## VSiCSn (Pmm2)
DFT-r2SCAN results
magnetization M: 0.75 Bohr magnetons per atom

## CuGeF6 (P-1)
WC results
magnetization M: 0.12 Bohr magnetons per atom

## CaTiMnP2 (I-4m2, #119)
MS-PBEl results
magnetization M: 0.47 Bohr magnetons per atom

## NbRuCoTi (F-43m)
WC results
remark: not the ground state
magnetization M: 0.39 Bohr magnetons per atom

## SrCrF4 (I4/mcm, #140), AFM stacking of FM (101) layers
DFT-PBEsol results
magnetization M: 0.00 Bohr magnetons per atom

## Fe7Co (Pmmm, #47), at the lattice parameters of Fe7Pt
DFT-HSE06 results
magnetization M: 2.71 Bohr magnetons per atom

## Mn2IrAl2B2 (Cmmm), on the lattice of Mn2CoAl2B2
DFT-r2SCAN results
magnetization M: 0.15 Bohr magnetons per atom

## BaSrLaFeO6 (F-43m)
WC results
remark: not the ground state
magnetization M: 0.30 Bohr magnetons per atom

## RbMnBi (P4/nmm, #129)
DD-RSH-CAM results
magnetization M: 0.00 Bohr magnetons per atom

## VNbMoMn (P42/mmc), on the lattice of VWMoMn
DFT-r2SCAN results
remark: doubtful
magnetization M: 0.14 Bohr magnetons per atom

## Fe7Ni3 (C2/m, #12)
DFT-HSE06 results
magnetization M: 2.26 Bohr magnetons per atom
measured: Fe0.7Ni0.3 (alloy, fcc, Fm-3m): saturation moment per atom = 1.16 μB (powder, 5 K, 5 μm single-crystal particles, magnetization curve extrapolation)

## MnFe2Pt2Co (P4/mmm, #123)
AM05 results
magnetization M: 1.96 Bohr magnetons per atom

## U2PdC2 (I4/mmm, #139)
DFT-HSE06 results
magnetization M: 0.77 Bohr magnetons per atom

## Fe2AlB2 MAB phase, UUD spin structure
DFT-r2SCAN results
magnetization M: 0.17 Bohr magnetons per atom
measured: Fe2AlB2 (Cmmm): net moment = 0.48 μB/atom (at 2 K, by magnetometry, on a single crystal)

## MnCo2In3 (P4/mmm, #123)
DFT-PBEsol results
magnetization M: 0.42 Bohr magnetons per atom

## Co2Pd2Cu3 (Imm2, #44), +2% axial strain in the [100] direction
DFT-PBEsol results
magnetization M: 0.58 Bohr magnetons per atom

## ScCo2Ga (Cmcm, #63)
HSE12s results
magnetization M: 0.64 Bohr magnetons per atom
measured: ScCo2Ga (Fm-3m): saturation moment per atom = 0.125 μB (at 4.2 or 5 K)

## Co2Pd4Ni3 (C2/m, #12)
DFT-PBEsol results
magnetization M: 0.77 Bohr magnetons per atom

## full-Heusler Co2MnGa, (001) biaxial strain, ε = +3.6%
AM05 results
magnetization M: 1.03 Bohr magnetons per atom
measured: unstrained Co2MnGa (L21 full Heusler (Cu2MnAl type), Fm-3m): saturation moment per atom = 1.012 μB (magnetometry)

## U2NBiS2 (P-4m2, #115)
DFT-PBEsol results
magnetization M: 0.81 Bohr magnetons per atom

## Ti3Ir (Fm-3m, #225)
DFT-PBEsol results
remark: not the ground state
magnetization M: 0.14 Bohr magnetons per atom

## Pd3NiAu2 (P4/mmm, #123), AFM stacking of FM (100) layers
DFT-r2SCAN results
magnetization M: 0.00 Bohr magnetons per atom

## NbCo4Pt (F-43m, #216)
DFT-PBEsol results
magnetization M: 0.76 Bohr magnetons per atom

## Fe2InSi (P4/mmm, #123), ferromagnetically ordered
TM results
magnetization M: 0.37 Bohr magnetons per atom

## FeNi2Ga (Fm-3m, #225), AFM ↑↑↓↓
DFT-r2SCAN results
magnetization M: 0.00 Bohr magnetons per atom
measured: FeNi2Ga (orthorhombic martensite): saturation moment per atom = 0.792 μB (5 K)

## Ta5Mn4Co (P4/mmm, #123), P = 16 GPa
TPSS results
magnetization M: 0.15 Bohr magnetons per atom

## MgFe2B2 (I4/mmm, #139)
TM results
remark: not the ground state
magnetization M: 0.48 Bohr magnetons per atom

## Ti4CoCu8Al3 (P4/mmm, #123), (001) biaxial strain, ε = -0.8%
DFT-HSE06 results
remark: doubtful: the cells may be in different spin or electronic states, so their differences needn't come from the stated change
magnetization M: 0.36 Bohr magnetons per atom

## V2TaNbO8 (Pnc2, #30), P = 12 GPa
DFT-PBEsol results
magnetization M: 0.32 Bohr magnetons per atom

## Fe5RuPd4 (Cmmm, #65), (100) biaxial strain, ε∥ = -3%, ε⊥ = 0
DFT-r2SCAN results
magnetization M: 1.64 Bohr magnetons per atom

## Na2InNiF8 (P2/m, #10)
rev-vdW-DF2 results
magnetization M: 0.08 Bohr magnetons per atom

## Fe7Ni (Pmmm), -2.25% biaxial strain in the (001) plane
r2SCAN+rVV10 results
magnetization M: 2.45 Bohr magnetons per atom